- Al2As3PSr3 (No. 5), uniaxial [100] strain of -1.2%: DFT-r2SCAN (remark: without LO-TO splitting) ω_max(Γ) 389 cm^-1
- InS3Sb (No. 12), (100) plane strained biaxially by -1%: rVV10 (remark: without LO-TO splitting) ω_max(Γ) 301 cm^-1
- TiBiS2 (P-6m2), on the lattice of TiBiSe2: DFT (LDA) (remark: without LO-TO splitting) ω_max(Γ) 379 cm^-1
- NbRh (No. 10): DFT-r2SCAN (remark: without LO-TO splitting) ω_max(Γ) 206 cm^-1
- Ag5Ca (No. 216): PET-OMat-S (machine-learned potential) (remark: without LO-TO splitting) ω_max(Γ) 226 cm^-1
- AgAsMgS4 (No. 82): BEEF-vdW (remark: without LO-TO splitting) ω_max(Γ) 374 cm^-1
- PdTe2 (No. 164), uniaxial [0001] strain of -2.25%: AM05 (remark: doubtful: the differences between the cells may be largely numerical noise or rounding; without LO-TO splitting) ω_max(Γ) 177 cm^-1
- AgAuCa (No. 44): DFT-PBEsol (remark: without LO-TO splitting) ω_max(Γ) 201 cm^-1
- MoW3O12 (Pm), +1.6% biaxial strain in the (001) plane, other dimensions held: PET-MAD-S 1.6 (machine-learned potential) (remark: without LO-TO splitting) ω_max(Γ) 974 cm^-1
- TiGe (P4/mmm): DFT-r2SCAN (remark: without LO-TO splitting) ω_max(Γ) 285 cm^-1
- Re5Ga (Cmmm): DFT-r2SCAN (remark: without LO-TO splitting) ω_max(Γ) 216 cm^-1
- BiNi6Sb (No. 65): DFT-PBEsol (remark: without LO-TO splitting) ω_max(Γ) 252 cm^-1
- BeZn2STe2 (P63mc): PBEsol+D3(BJ) (remark: without LO-TO splitting) ω_max(Γ) 597 cm^-1
- Ga2InMg9 (No. 123): SevenNet-0 (machine-learned potential) (remark: without LO-TO splitting) ω_max(Γ) 223 cm^-1
- Cl2Cs (No. 12), with the lattice vectors of CsBr2: DFT-r2SCAN (remark: without LO-TO splitting) ω_max(Γ) 367 cm^-1
- Al2Ru7 (No. 164): DFT-PBEsol (remark: without LO-TO splitting) ω_max(Γ) 376 cm^-1
- BeCdSe2 (No. 31): DFT-r2SCAN (remark: without LO-TO splitting) ω_max(Γ) 512 cm^-1
- SZn (No. 156), (10-10) plane strained biaxially by +2%: DFT-HSE06 (remark: without LO-TO splitting) ω_max(Γ) 334 cm^-1 [experiment: unstrained SZn (F-43m): highest zone-centre phonon 277 cm⁻¹ (Raman scattering at room temperature)]
- CRuVW (No. 187): DFT-PBEsol (remark: without LO-TO splitting) ω_max(Γ) 718 cm^-1
- GeHf2 (No. 140), sheared by +4.5% between the [001] and [110] axes: PET-OMAD-S (machine-learned potential) (remark: without LO-TO splitting) ω_max(Γ) 233 cm^-1
- L12 Pd3Ti: PET-OMat-S (machine-learned potential) (remark: without LO-TO splitting) ω_max(Γ) 205 cm^-1
- 1T-GeI2, +1.5% (0001) biaxial strain, out-of-plane dimension fixed: rVV10 (remark: without LO-TO splitting) ω_max(Γ) 156 cm^-1
- BiIn4 (No. 164), uniaxial [1-100] strain of -1.6%: MACE-MPA-0 (machine-learned potential) (remark: without LO-TO splitting) ω_max(Γ) 89 cm^-1
- In5As2Sb3 (R3m), +1.5% biaxial strain in the (11-20) plane: DFT-PBEsol (remark: without LO-TO splitting) ω_max(Γ) 200 cm^-1
- ordered Sn0.75Ge0.25O2 (No. 65): DFT-r2SCAN (remark: without LO-TO splitting) ω_max(Γ) 788 cm^-1
- Ca2PSb2 (Immm): DFT-r2SCAN (remark: without LO-TO splitting) ω_max(Γ) 254 cm^-1
- AlNiRuTi (No. 216), with the lattice vectors of HfRuNiAl: DFT-HSE06 (remark: doubtful; without LO-TO splitting) ω_max(Γ) 274 cm^-1
- Mo2W (No. 227), with the lattice vectors of WCr2: DFT-HSE06 (remark: without LO-TO splitting) ω_max(Γ) 556 cm^-1
- LaTaO4 (Cmc21): DFT-PBEsol (remark: without LO-TO splitting) ω_max(Γ) 817 cm^-1 [experiment: LaTaO4 (P21/c): highest zone-centre phonon 832 cm⁻¹ (polycrystal, 97.5% dense, infrared reflectivity fit)]
- Cu2CdGeSSe3 (Cm), at 2 GPa: DFT-r2SCAN (remark: without LO-TO splitting) ω_max(Γ) 353 cm^-1
- C2GaNb4P (No. 187): DFT-PBEsol (remark: without LO-TO splitting) ω_max(Γ) 638 cm^-1
- Cl3LiPb (No. 6): DFT-PBEsol (remark: without LO-TO splitting) ω_max(Γ) 348 cm^-1